DFT results

CrZrCN (R3m) / GGA-PBEsol (remark: not the ground state) / theoretical band gap E$_g$: 0.00 eV
NiAgCu$_2$ (I-4m2), +2.4% [110] uniaxial strain / GGA-PBEsol / average volume per atom: 12.5 Å³ per atom
inverse perovskite Sc$_3$InN / LDA / DOS within ~0.2 eV of E$_F$: 0.437 states/eV per atom / arithmetic mean of the Voigt and Reuss shear moduli: 94.52 GPa / E$_{VRH}$: 226.2 GPa / single-crystal elastic constant C11: 255.2 GPa / single-crystal elastic constant C12: 58.83 GPa / single-crystal elastic constant C44: 92.15 GPa
ordered Mg$_{0.25}$Zn$_{0.75}$O (I-42m), +2.4% biaxial (001) strain at constant perpendicular cell length / AM05 / strain energy: 12.13 meV atom⁻¹ / mean in-plane stress (negative in compression): 6.210 GPa
Ti$_2$MoRu$_3$ (P4/mmm) / PET-OMAD-S (machine-learned potential) / arithmetic mean of the Voigt and Reuss shear moduli: 101.2 GPa / E$_{VRH}$: 265.6 GPa / single-crystal elastic constant C11: 393.0 GPa / single-crystal elastic constant C12: 126.0 GPa / single-crystal elastic constant C13: 184.9 GPa / single-crystal elastic constant C33: 346.1 GPa
ordered Hf$_{0.375}$Ti$_{0.625}$N (P2/m), +2% (001) biaxial strain / GGA-PBEsol / DOS within ~0.4 eV of E$_F$: 0.395 states/eV per atom / strain energy: 12.38 meV atom⁻¹ / mean in-plane stress (negative in compression): 9.823 GPa
CaCO$_3$ (R3m) / MACE-MPA-0 (machine-learned potential) / average volume per atom: 12.1 Å³ per atom; vs measured: CaCO3 (R-3c): volume = 12.27 Å³/atom (diffraction)
Ga4Te2SeS (P3m1) / r²SCAN+D3(BJ) (remark: doubtful: it includes the strain energy of another functional's geometry) / heat of formation: -0.54 eV atom⁻¹
CrNbSe4 (P-6m2) / rev-vdW-DF2 (remark: doubtful) / average volume per atom: 19.9 Å³ per atom
Ni2Si (Pnma) / GGA-PBEsol / average volume per atom: 10.6 Å³ per atom; vs measured: volume = 10.92 Å³/atom (diffraction)
LiZnCoF$_6$ (P4$_2$nm) / PBE+U / maximum site-projected spin moment: 3.270 Bohr magnetons
tolbachite (CuCl$_2$) (C2/m) / LDA / magnetization M: 0.00 μB per atom